With PET-OMAD-S (machine-learned potential), we obtain for BaMgH4 [#63] a cell volume per atom of 13 Å³ per atom.

With BEEF-vdW, we obtain for BaMgAsH [#129] a cell volume per atom of 24 Å³ per atom.

With MACE-MPA-0 (machine-learned potential), we obtain for TaNb [#166] a cell volume per atom of 19 Å³ per atom.

With PET-OMAD-S (machine-learned potential), we obtain for Mg2GeSiN4 [#31] a cell volume per atom of 11 Å³ per atom.

With DFT-r2SCAN, we obtain for SrGa2S4 [#97] (remark: doubtful: two programs disagree under PBEsol) a cell volume per atom of 24 Å³ per atom.

In experiments on HfRh3 (Pm-3m), the volume is 14.96 Å³/atom (diffraction). Calculations on HfRh3 [Pm-3m] with DFT-r2SCAN yield a cell volume per atom of 15 Å³ per atom.

With r²SCAN+rVV10, we obtain for Ni4AgAl5 [#123] a cell volume per atom of 13 Å³ per atom.

With SevenNet-l3i5 (machine-learned potential), we obtain for Ta6RhSb [#115] a cell volume per atom of 18 Å³ per atom.

Calculations on SrZn2InGa [#44] with DFT-PBEsol yield a cell volume per atom of 21 Å³ per atom.

Calculations on HfZr3N4O2 [#38] with DFT-r2SCAN yield a cell volume per atom of 18 Å³ per atom.

With DFT-PBEsol, we obtain for W2Ir3RhAl2 [I4mm] a cell volume per atom of 14 Å³ per atom.

Calculations on Zr2Ir2Al3Ga [#8] with DFT-r2SCAN yield a cell volume per atom of 17 Å³ per atom.

Calculations on Sr2O5I [#5] with SevenNet-0 (machine-learned potential) yield a cell volume per atom of 19 Å³ per atom.

With DFT-r2SCAN, we obtain for InAl2Sb3 [#5] a cell volume per atom of 31 Å³ per atom.

Calculations on V4WRu [#65] with r²SCAN+SOC yield a cell volume per atom of 14 Å³ per atom.

Calculations on Ca2ZrSnPN3 [#6] with GAM yield a cell volume per atom of 16 Å³ per atom.

With DFT-r2SCAN, we obtain for HfTi2Cu4Si4 [#44] a cell volume per atom of 14 Å³ per atom.

In the lab, LaGaO3 (R-3c) shows a volume of 11.91 Å³/atom (diffraction). With DFT-HSE06, we obtain for rhombohedral LaGaO3 [R-3c] a cell volume per atom of 12 Å³ per atom.

Calculations on AuCuSnBi [#156] with DFT-r2SCAN yield a cell volume per atom of 22 Å³ per atom.

With r²SCAN+D3(BJ), we obtain for TiZrTaSe6 [#146] a cell volume per atom of 23 Å³ per atom.

With PET-OMat-S (machine-learned potential), we obtain for Rb3Tl3Cl2Br4 [#8] a cell volume per atom of 39 Å³ per atom.

With DFT-PBEsol, we obtain for Cs3RbIr2Cl2Br10 [#25] a cell volume per atom of 31 Å³ per atom.

In experiments on AgNCS (C2/c), the volume is 17.71 Å³/atom (diffraction). With HSE06+D3, we obtain for AgNCS [#11] a cell volume per atom of 19 Å³ per atom.

Calculations on Sr4MgZnSb3As [#8] with MACE-MPA-0+D3(BJ) (machine-learned potential) yield a cell volume per atom of 31 Å³ per atom.